Computed values

Task: estimate the PBEsol result for BiTh in P6_3/mmc.
Answer: volume per atom 33.9 A^3/atom

Q: What does PBEsol give for Pb4ScTiZr4 in P4/m?
A: The volume per atom is 22.9 A^3/atom.

Task: estimate the PET-MAD-S 1.6 (machine-learned potential) result for B7N4P3 in I-4m2 (+1% [100] uniaxial strain).
Answer: volume per atom 8.2 A^3/atom

Task: estimate the r2SCAN result for Pb3S4Zn in Pmn2_1.
Answer: volume per atom 25.4 A^3/atom

Task: estimate the r2SCAN+D3(BJ) result for CSe2 in P4_2/mnm.
Answer: volume per atom 30.7 A^3/atom

Task: estimate the r2SCAN result for AlAs6BGa4 in P3m1.
Answer: volume per atom 21.3 A^3/atom

Task: estimate the PET-MAD-S 1.6+D3(BJ) (machine-learned potential) result for H6RaSn in R-3.
Answer: volume per atom 14.0 A^3/atom

Q: What does PBEsol give for AgNi2Sc3 in P4/mmm (+1.2% (100) biaxial strain)?
A: The volume per atom is 16.8 A^3/atom.

Q: What does PET-OMat-S+D3(BJ) (machine-learned potential) give for rock-salt FRb?
A: The volume per atom is 22.8 A^3/atom.
When it is measured, the volume is 22.43 Å³/atom (diffraction).

Q: What does r2SCAN give for NpCr2Ge2 in I4/mmm?
A: The volume per atom is 18.1 A^3/atom.

Task: estimate the r2SCAN result for CdCo6Hg2Si3 in Cmmm.
Answer: volume per atom 12.5 A^3/atom

Q: What does SOGGA11 give for Pd8Pt in I4/mmm?
A: The volume per atom is 15.2 A^3/atom.

Task: estimate the r2SCAN result for La2AgAuSn4 in Amm2.
Answer: volume per atom 25.9 A^3/atom

Task: estimate the PET-OMat-S (machine-learned potential) result for Al3Fe2Ru in P4/mmm.
Answer: volume per atom 12.6 A^3/atom

Task: estimate the PBEsol result for Ni2Se3 in R-3.
Answer: volume per atom 16.6 A^3/atom

Q: What does r2SCAN give for VWZr2C4 in R-3m?
A: The volume per atom is 11.2 A^3/atom.

Task: estimate the PBEsol result for MgZnO2 in C2/m (+1.5% biaxial strain in the (001) plane).
Answer: volume per atom 9.7 A^3/atom

Task: estimate the HSE06 result for Au4W in I4/mmm.
Answer: volume per atom 16.9 A^3/atom

Q: What does PBEsol give for AgAu2CuNi4Pb8 in C2/m (at 3 GPa)?
A: The volume per atom is 20.1 A^3/atom.

Task: estimate the SevenNet-l3i5 (machine-learned potential) result for Al2OS5Si2 in Cm.
Answer: volume per atom 17.9 A^3/atom

Q: What does GFN1-xTB (tight binding) give for β-N4Si3?
A: The volume per atom is 11.3 A^3/atom.
As measured, it has a volume of 10.40 Å³/atom (295 K, diffraction).

Task: estimate the rigid-ion Morse (force field) result for CuCrO2 in P63/mmc (-1.5% biaxial strain in the (0001) plane).
Answer: volume per atom 10.9 A^3/atom
In experiments on unstrained CuCrO2 (P63/mmc), the volume is 10.92 Å³/atom (diffraction).

Q: What does r2SCAN give for Co3SiU2 in P6_3/mmc (+1.2% (0001) biaxial strain) (remark: doubtful)?
A: The volume per atom is 14.3 A^3/atom.

Q: What does r2SCAN give for CoIn6 in P4/mmm?
A: The volume per atom is 23.1 A^3/atom.

Q: What does MACE-MPA-0 (machine-learned potential) give for Cd2SnGeP3As in Pc?
A: The volume per atom is 25.8 A^3/atom.

Task: estimate the r2SCAN result for CdMg2Se2Te in Cmc2_1.
Answer: volume per atom 29.2 A^3/atom

Task: estimate the HSE06 result for F2KO8RbSe2 in P1 (-3% (010) biaxial strain).
Answer: volume per atom 17.2 A^3/atom

Q: What does M06-SX give for Pb4SSe3 in Cmmm?
A: The volume per atom is 29.2 A^3/atom.

Task: estimate the SCAN+rVV10 result for B4GaNP4 in R3m.
Answer: volume per atom 11.8 A^3/atom

Q: What does PET-OMat-S (machine-learned potential) give for FeP2Ru in P2_1/m (+1% (001) biaxial strain)?
A: The volume per atom is 12.6 A^3/atom.

Task: estimate the SevenNet-l3i5 (machine-learned potential) result for Ta3O8 in Pmma (-1.5% uniaxial strain along [010]).
Answer: volume per atom 13.7 A^3/atom
Measurements on unstrained Ta3O8 (Pmma) find a volume of 13.02 Å³/atom (diffraction).

Q: What does MACE-MPA-0 (machine-learned potential) give for O2Pb in Pnma (-1.5% (010) biaxial strain)?
A: The volume per atom is 13.7 A^3/atom.
Experimentally, unstrained O2Pb (P42/mnm) has a volume of 13.87 Å³/atom (diffraction).